First-principles data

Q: What does SCAN give for In3Ag2Au3Pd4 in No. 164 (at 6 GPa)?
A: The theoretical E_gap is 0.0 eV.

Q: What does DFT-LDA give for stishovite (SiO2) in P42/mnm?
A: The theoretical E_gap is 5.0 eV.
As measured, it has an optical gap of 8.75 eV (single crystal, 290 K, optical absorption threshold).

Task: estimate the r2SCAN meta-GGA result for ordered In0.75Ga0.25As in No. 160.
Answer: theoretical E_gap 0.0 eV
When In0.75Ga0.25As (alloy, F-43m) is measured, the band gap is 0.57 eV (13 K, photoluminescence).

Q: What does PBE0 give for ordered ZnS0.6Se0.4 in No. 160?
A: The theoretical E_gap is 3.3 eV.